Computed values

SSeTeZn3(010) surface [Cm] (6.1 Å thin film) was studied in HSE06@PBE, where its theoretical band gap equals 2.92 eV.
Within HSE06@PBE, In2SeS [Cm] is found to have a theoretical band gap of 1.11 eV.
Within PBE0@PBE, HfO4Sn(110) surface [I4_1md] (7.3 Å thin film) is found to have a theoretical band gap of 4.77 eV.
ordered AlAs0.5Sb0.5(11-20) surface [R3m] (10.6 Å thin film) was studied in DFT-PBE, where its theoretical band gap equals 0.57 eV.
Within HSE06@PBE, Ga2SeS [Pmn21] is found to have a theoretical band gap of 1.98 eV.
CsRbSe3 [Cmc2_1] was studied in DFT-PBEsol, where its theoretical band gap equals 0.58 eV.
O3-type sodium chromium disulfide(11-20) surface (7.1 Å thin film) was studied in LAK, where its theoretical band gap equals 0.74 eV.
thallium metavanadate(010) surface [Pbcm] (16.4 Å thin film) was studied in DFT-PBEsol, where its theoretical band gap equals 2.66 eV.
ordered Mg0.2Cd0.4Zn0.4Te(11-20) surface [R3m] (8.9 Å thin film) was studied in hybrid DFT (HSE06), where its theoretical band gap equals 2.55 eV.
CsCl-type AgLi was studied in DFT (LDA), where its theoretical band gap equals 0.00 eV.
Within DFT-PBEsol, the (110) surface of VPtNi [Pmmm] (8.5 Å film) is found to have a theoretical band gap of 0.00 eV.
CuPt(11-20) surface [P-6m2] (6.8 Å thin film) was studied in DFT-PBE, where its theoretical band gap equals 0.00 eV.
In the lab, bulk SrPd2Ge2 (ThCr2Si2 type, I4/mmm) shows a band gap of 0 eV (a metal, no gap). The (100) surface of SrPd2Ge2 [I4/mmm] (6.5 Å film) was studied in DFT (r2SCAN), where its theoretical band gap equals 0.00 eV.
In experiments on bulk BaSe (NaCl type, Fm-3m), the band gap is 3.42 eV (single crystal, 2 K, indirect, X conduction band to Γ valence band). Within HSE06@PBE, rock-salt barium selenide(110) surface [Fm-3m] (9.4 Å thin film) is found to have a theoretical band gap of 2.83 eV.
Experiment gives bulk Ta2O5 (phase not stated) a band gap of 4.0 eV (approximate). tantala(010) surface [Pmmn] (19.7 Å thin film) was studied in DFT-PBE, where its theoretical band gap equals 1.03 eV.
Experiment gives Mg0.25Zn0.75O (alloy, P63mc) a band gap of 3.83 eV (film, optical absorption). Within HSE06@PBE, ordered Mg0.25Zn0.75O [Pm-3m] is found to have a theoretical band gap of 2.76 eV.
Within HSE06@PBE, AlIn2P3 [Imm2] is found to have a theoretical band gap of 2.12 eV.
Within DFT-PBE, lithium metathiogermanate [Cc] is found to have a theoretical band gap of 2.37 eV.
antifluorite potassium selenide(111) surface [Fm-3m] (8.6 Å thin film) was studied in HSE06@PBE, where its theoretical band gap equals 2.90 eV.
Experimentally, bulk Sb2Se1.5Te1.5 (alloy) has an optical gap of 0.09 eV (optical properties). A sheet of ordered Sb2Se1.5Te1.5 [C2/m] (1 layer thick) was studied in SCAN, where its theoretical band gap equals 0.69 eV.
CoFe4(001) surface [C2/m] (10.3 Å thin film) was studied in DFT (r2SCAN) (remark: doubtful), where its theoretical band gap equals 0.00 eV.
Within DFT (r2SCAN), CuScSe2 [I-42d] is found to have a theoretical band gap of 1.26 eV.
As2Cd2Eu(0001) surface [P-3m1] (7.1 Å thin film) was studied in DFT (r2SCAN), where its theoretical band gap equals 0.00 eV.
Within PBEsol0, SiGe7 [P-43m] (remark: doubtful: the step to a band edge, which was taken from another method's bands, may not hold here) is found to have a theoretical band gap of 1.25 eV.
ordered Cd0.75Hg0.25S0.25Te0.75 [R3m] was studied in DFT-PBEsol, where its theoretical band gap equals 0.21 eV.
Hg2Se4Ti [C2] was studied in PBE0, where its theoretical band gap equals 2.03 eV.
C2TaTi [R-3m] was studied in DFT-PBE, where its theoretical band gap equals 0.00 eV.
Within DFT (r2SCAN), InO3Sc [P-3m1] is found to have a theoretical band gap of 1.11 eV.
When bulk AlN (2H, P63mc) is measured, the band gap is 6.2 eV (direct). Within hybrid DFT (HSE06), wurtzite aluminum nitride(11-20) surface [P6_3mc] (11.0 Å thin film) is found to have a theoretical band gap of 4.18 eV.
Within DFT-PBEsol, a (11-20) film of AuPd (slab thickness ca. 8 Å, Miller indices {110} referred to the underlying cubic lattice) is found to have a theoretical band gap of 0.00 eV.
In the lab, bulk PtSn (B8_1, P63/mmc) shows a band gap of 0 eV (a metal, no gap). The (11-20) surface of NiAs-type PtSn [P63/mmc] (6.2 Å film) was studied in revPBE, where its theoretical band gap equals 0.00 eV.
Within DFT-PBE, AgLiMg2(110) surface [Fm-3m] (4.7 Å thin film) is found to have a theoretical band gap of 0.00 eV.